At the r2SCAN level, L21 Co2TiAl shows a magnetic moment per atom of 0.00 μ_B/atom. Measurements on it find a net moment of 0.185 μB/atom.
At the r2SCAN level, tetragonal Li6NiZn2Si3 in I-4m2, no. 119 shows a magnetic moment per atom of 0.00 μ_B/atom.
According to r²SCAN+U, cubic Li3CrO3F in Pm-3m, no. 221 (remark: the magnetic order is undecided) has a magnetic moment per atom of 0.00 μ_B/atom.
At the r²SCAN+rVV10 level, tetragonal NH4Na2I3 in I-42m, no. 121 shows a magnetic moment per atom of 0.00 μ_B/atom.
At the r2SCAN level, triclinic SrS4O13 in P1, no. 1 shows a magnetic moment per atom of 0.00 μ_B/atom.
According to r²SCAN+rVV10, BaSrYSbO6 in F-43m has a magnetic moment per atom of 0.00 μ_B/atom.
According to HSE06+D3, orthorhombic SbPS4 in C2221, no. 20 has a magnetic moment per atom of 0.00 μ_B/atom.
At the r²SCAN+rVV10 level, monoclinic CsSbSe2 in C2/c, no. 15 shows a magnetic moment per atom of 0.00 μ_B/atom.
At the r2SCAN level, orthorhombic AgGa in Pmma, no. 51 shows a magnetic moment per atom of 0.00 μ_B/atom.
At the r2SCAN level, orthorhombic KBO2 in Pnma, no. 62 shows a magnetic moment per atom of 0.00 μ_B/atom.
According to r²SCAN+rVV10, tetragonal Lu2Mg2Ir in I4/mmm, no. 139 (remark: the magnetic order is undecided) has a magnetic moment per atom of 0.06 μ_B/atom.
According to r2SCAN, Sc2Ga5Sn in P4/mmm has a magnetic moment per atom of 0.00 μ_B/atom.
According to r²SCAN+rVV10, sophiite (Zn2(SeO3)Cl2) has a magnetic moment per atom of 0.00 μ_B/atom.
According to r²SCAN+U, γ-LiFeO2 in I41/amd, no. 141 has a magnetic moment per atom of 0.00 μ_B/atom.
According to r²SCAN+rVV10, hexagonal RbLuI3 in P63/mmc, no. 194 has a magnetic moment per atom of 0.00 μ_B/atom.
At the r2SCAN level, orthorhombic Cs2SnBi2 in Ibam, no. 72 shows a magnetic moment per atom of 0.00 μ_B/atom.